{"compound": "NaCa3SbO6", "space_group": "R-3c", "method": "r2SCAN", "V/N [Å³ per atom]": 13.0}
{"compound": "ZnSeO3", "space_group": "Pnma, orthorhombic", "method": "r2SCAN+rVV10", "V/N [Å³ per atom]": 11.3, "observed": "ZnSeO3 (Pbca): volume = 13.40 Å³/atom (diffraction)"}
{"compound": "BeMgF4", "space_group": "I41/a, tetragonal", "method": "r2SCAN", "V/N [Å³ per atom]": 9.0}
{"compound": "AuZn2YO4", "space_group": "P-3m1, trigonal", "method": "r2SCAN", "V/N [Å³ per atom]": 13.9}
{"compound": "aragonite-type SmBO3", "method": "r2SCAN", "V/N [Å³ per atom]": 11.3, "observed": "SmBO3 (P1): volume = 11.80 Å³/atom (diffraction)"}
{"compound": "Rb2NaRuBr6", "space_group": "I4/m", "method": "r2SCAN+rVV10", "V/N [Å³ per atom]": 30.1}
{"compound": "Ca5Te3", "space_group": "P4/nmm, tetragonal", "method": "r2SCAN+rVV10", "V/N [Å³ per atom]": 35.4}
{"compound": "Cu4V3", "space_group": "Fmmm, orthorhombic", "method": "PBEsol", "V/N [Å³ per atom]": 12.0}
{"compound": "CaPd3O4", "space_group": "Pm-3n", "method": "r2SCAN", "V/N [Å³ per atom]": 12.0, "observed": "volume = 11.86 Å³/atom (diffraction)"}
{"compound": "Al3TeS2", "space_group": "Cm, monoclinic", "method": "r2SCAN", "V/N [Å³ per atom]": 26.2}
{"compound": "Be3Co4Ge", "space_group": "Im-3m, cubic", "method": "r2SCAN", "V/N [Å³ per atom]": 9.3}
{"compound": "In2Ir6B3Sb", "space_group": "P-62m, hexagonal", "method": "r2SCAN", "V/N [Å³ per atom]": 15.0}
{"compound": "MgBi2Ca4Sr2SiO6", "space_group": "Cmcm, orthorhombic", "method": "r2SCAN", "V/N [Å³ per atom]": 19.9}
{"compound": "LaCu3Al2", "space_group": "Cmmm", "method": "r2SCAN", "V/N [Å³ per atom]": 16.9}
{"compound": "Hf7Al15BeAsO40", "space_group": "P1, triclinic", "method": "r2SCAN0", "V/N [Å³ per atom]": 10.9}
{"compound": "Ni2La5Si3", "space_group": "Cmcm, orthorhombic", "method": "r2SCAN", "V/N [Å³ per atom]": 24.7}
{"compound": "Ta3Se7", "space_group": "P-3, trigonal", "method": "r2SCAN+rVV10", "V/N [Å³ per atom]": 23.8}
{"compound": "Zn16Ge15BiSb31Te", "space_group": "P1, triclinic", "method": "HSEsol", "V/N [Å³ per atom]": 28.2}
{"compound": "Nd2SrO4", "space_group": "Cmcm, orthorhombic", "method": "PBEsol", "V/N [Å³ per atom]": 16.3}
{"compound": "BaCuAs", "space_group": "P213", "method": "revTPSS", "V/N [Å³ per atom]": 24.5}
{"compound": "CsAsS2", "space_group": "C2/m", "method": "r2SCAN+rVV10", "V/N [Å³ per atom]": 35.5}
{"compound": "MoPb12RbS14", "space_group": "R-3, rhombohedral", "method": "r2SCAN+rVV10", "V/N [Å³ per atom]": 26.1}
{"compound": "Rh3Ru12La4As49", "space_group": "R-3, rhombohedral", "method": "r2SCAN", "V/N [Å³ per atom]": 18.6}
{"compound": "Mo16Mg7LiO32", "space_group": "P1, triclinic", "method": "r2SCAN+U", "V/N [Å³ per atom]": 12.1}